Calculated properties

GGA-PBE gives MnFePtNi9 [P3m1] a magnetic moment of 1.00 μ_B/atom.
r²SCAN gives LaBiAl2O6 [R32] (biaxial ε∥ = +1.5%, (0001) plane) an electron effective mass m* of 0.34 mₑ.
GGA-PBEsol predicts that β-cupric pyrophosphate (pressure: 6 GPa) has a magnetic moment of 0.17 μ_B/atom.
AM05 gives RhCuAl2 [Fm-3m] a formation energy per atom of -0.63 eV/atom.
GGA-PBE gives HgPbSe2 [P3m1] a calculated bandgap energy of 0.37 eV.
GFN1-xTB (tight binding) gives Ti5C2N3 [R-3m] (biaxial ε∥ = -3%, (0001) plane) an E(ε) − E(0) of 23.87 meV per atom and a mean biaxial stress (tension positive) of -14.62 GPa.
PET-OMAD-S (machine-learned potential) gives Ga2PAs [P3m1] (-3% biaxial strain in the (0001) plane) an E(ε) − E(0) of 21.62 meV per atom and a mean biaxial stress (tension positive) of -5.606 GPa.
PBE+D3(BJ) gives NiAs-type baria [P63/mmc] (under biaxial strain of +1% in the (0001) plane, other dimensions fixed) an E(ε) − E(0) of 2.050 meV per atom and a mean biaxial stress (tension positive) of 1.664 GPa.
revPBE gives Ge2ZrTiO6 [I4mm] (remark: doubtful: it includes the strain energy of another functional's geometry) a formation energy per atom of -2.06 eV/atom.
PET-MAD-S 1.6 (machine-learned potential) gives AgAsBr4 [R-3m] (remark: doubtful: it includes the strain energy of another functional's geometry) a formation energy per atom of -0.26 eV/atom.
PBE+U gives ilmenite-type manganese metagermanate a maximum site-projected spin moment of 4.498 μB. Experiment gives MnGeO3 (R-3) an ordered moment of 4.6 μB (for Mn, at 4.2 K, by neutron diffraction, on a powder).
r2SCAN+rVV10 gives SiGe [Pmma] (biaxial ε∥ = +1.2%, (100) plane) a calculated bandgap energy of 0.47 eV. Experiment gives Si0.5Ge0.5 (alloy, amorphous) an optical gap of 1.43 eV (film, hydrogenated a-Si,Ge:H, about 50 at.% Ge, magnetron sputtered, Tauc plot).
r2SCAN+rVV10 predicts that MgSn3O4 [Cm] (uniaxial strain ε = +2.4% along [001]) (remark: without LO-TO splitting) has a highest phonon wavenumber at q = 0 (without LO–TO splitting) of 592 cm-1.
SevenNet-0 (machine-learned potential) predicts that LaYGa2O6 [P-3m1] has a G_Hill of 50.96 GPa, a Hill-averaged Young's modulus of 137.5 GPa, an elastic modulus C11 of 191.8 GPa, an elastic modulus C12 of 117.8 GPa, an elastic modulus C13 of 135.9 GPa and an elastic modulus C33 of 210.1 GPa.
PET-OMAD-S (machine-learned potential) gives Zr2SiGe [Pmmm] a cell volume per atom of 18.1 Å3/atom.
GGA-PBEsol gives BiFeTa2O8 [Cm] (+1% uniaxial strain along [010]) a maximum site-projected spin moment of 3.974 μB, an E(ε) − E(0) of 1.049 meV per atom and a tension-positive uniaxial stress of 2.854 GPa.
LDA predicts that Ga2AlN3 [I-4m2] has a B0 of 200 GPa.
CHGNet 0.3.0 (machine-learned potential) gives BaCoCO2 [P4/mmm] a cell volume per atom of 13.1 Å3/atom.
GGA-PBEsol predicts that Sc2V [P-6m2] has a magnetic moment of 0.24 μ_B/atom.
PET-OMat-S (machine-learned potential) gives MgSnSeTe [P4/mmm] (uniaxial strain ε = -1.5% along [110]) an E(ε) − E(0) of 2.183 meV per atom and a tension-positive uniaxial stress of -1.733 GPa.
LDA predicts that IrCo4Ni2 [Cm] has a formation energy per atom of 0.04 eV/atom.
GGA-PBEsol predicts that La3Sn [Pm-3m] has a DOS near EF (about ±0.2 eV) of 1.296 states/eV per atom, a G_Hill of 27.29 GPa, a Hill-averaged Young's modulus of 68.96 GPa, an elastic modulus C11 of 73.82 GPa, an elastic modulus C12 of 35.95 GPa and an elastic modulus C44 of 34.87 GPa.
GGA-PBE gives Sn2ZnTe3 [P-3m1] (remark: doubtful) a DOS near EF (about ±0.2 eV) of 0.206 states/eV per atom.
GGA-PBE gives hexagonal tungsten silicide a cell volume per atom of 13.7 Å3/atom. In experiments on WSi2 (I4/mmm), the volume is 13.48 Å³/atom (diffraction).
GGA-PBE gives TiNbVN3 [Imm2] a DOS near EF (about ±0.2 eV) of 0.553 states/eV per atom, a degree of spin polarisation around EF of 14.26 % and a maximum site-projected spin moment of 0.755 μB.
GGA-PBEsol gives Bi2O2Se (bismuth oxyselenide) [I4/mmm] a cell volume per atom of 18.2 Å3/atom. As measured, it has a volume of 18.49 Å³/atom (diffraction).
GGA-PBE gives Co2NiCu [Pmm2] (-1.2% biaxial strain in the (001) plane) a magnetic moment of 0.96 μ_B/atom.
Vashishta (force field) gives 6H-carborundum [P63mc] (initially P63mc, polymorph 2) a cell volume per atom of 10.3 Å3/atom. Measurements on SiC (P63mc) find a volume of 10.36 Å³/atom (6-layer polytype, diffraction).
HSE06 predicts that HgCdSTe [P-4m2] has a calculated smallest valence-to-conduction band gap at the same k-point of 0.498 eV.
GGA-PBE predicts that Nb2Mo5 [Fmmm] (uniaxial strain ∥ [100]: +2%, transverse dimensions constant) has a DOS near EF (about ±0.2 eV) of 0.539 states/eV per atom.
GW (G₀W₀@PBE) predicts that AlN (aluminium nitride) [F-43m] (biaxial ε∥ = -0.8%, (001) plane) has a calculated bandgap energy of 4.60 eV. When unstrained AlN (zinc blende, F-43m) is measured, the band gap is 5.34 eV (indirect).
PET-OMat-S (machine-learned potential) gives Cu15Al4 [P4/mmm] (biaxial ε∥ = +3%, (001) plane) a cell volume per atom of 12.8 Å3/atom.